DFT results

| formula | symmetry | system | theory | remark | result | measured |
|---|---|---|---|---|---|---|
| orthorhombic Al3GaP2As2 | Amm2 | - | DFT-PBEsol | - | maximum zone-centre phonon frequency ω_max of the modelled cell 417.6 cm-1 | - |
| Cd2Mg2S3Se | Amm2 | - | DFT (LDA) | - | effective mass of electrons 0.16 m_0 | - |
| rhombohedral LaAgPdIn | R3m | - | DFT-r2SCAN | doubtful | room-temperature resistivity 86.2 μΩ·cm | - |
| cubic NbMn4Pb | F-43m | - | DFT-PBEsol | - | C44 60.08 GPa; largest local spin magnetic moment μ_spin 1.053 μ_B; νH 0.358; aggregate compressional wave velocity VP 5.145 km s⁻¹; isotropic aggregate VS 2.422 km s⁻¹; θD from elastic constants 341.5 K | - |
| monoclinic AgCuGa2Te3S | Cm | +1.5% biaxial strain in the (001) plane | HISS | - | calculated min. direct gap 0.894 eV; energy difference ΔE with respect to the unstrained lattice 2.707 meV atom⁻¹; mean in-plane stress σ∥ (positive = tensile) 1.091 GPa | - |
| tetragonal BeCN2 | I-4m2 | at 10 GPa | GW (G0W0@HSE06) | - | calculated bandgap energy 6.42 eV | - |
| SrGa2P2 | P63/mmc | - | r²SCANh | - | calculated bandgap energy 0.77 eV | - |
| tetragonal Co4Rh | I4/m | +1% biaxial strain in the (001) plane | DFT-PBEsol | - | DOS within ~0.2 eV of EF 1.279 states/eV per atom; spin polarisation near the Fermi level -54.33 %; largest local spin magnetic moment μ_spin 1.760 μ_B | - |
| CaAgInSi2 | I-4m2 | - | HISS | doubtful | DOS within ~0.2 eV of EF 0.175 states/eV per atom | - |
| B2 ScRu | Pm-3m | - | DFT-PBEsol | - | volume 15.9 Å^3/atom | volume 16.43 Å³/atom (diffraction) |
| trigonal InGa5Sb6 | P3m1 | - | r²SCANh | - | calculated bandgap energy 0.51 eV | - |
| Na2Li2SSe | P4mm | - | DFT-PBEsol | - | C33 61.08 GPa; C44 22.29 GPa; νH 0.232; aggregate compressional wave velocity VP 5.025 km s⁻¹; isotropic aggregate VS 2.968 km s⁻¹; θD from elastic constants 369.4 K | - |
| orthorhombic ZrRhPtAu | Pmmm | - | DFT (LDA) | - | volume 15.7 Å^3/atom | - |
| LuSbO4 | P2/c | - | DFT-PBEsol | - | modulus of rigidity (Hill average) 58.08 GPa; polycrystalline Young's modulus (Hill) 146.7 GPa; νH 0.263; aggregate compressional wave velocity VP 4.718 km s⁻¹; isotropic aggregate VS 2.677 km s⁻¹ | - |
| trigonal Sc5FeS6 | P-31m | - | DFT-r2SCAN | not the ground state | minimum optical phonon frequency ω_min at the Γ point (imaginary modes negative) -49.62 cm-1 | - |
| AlIn3Si2S2 | C2 | - | DFT-HSE06 | - | volume 25.7 Å^3/atom | - |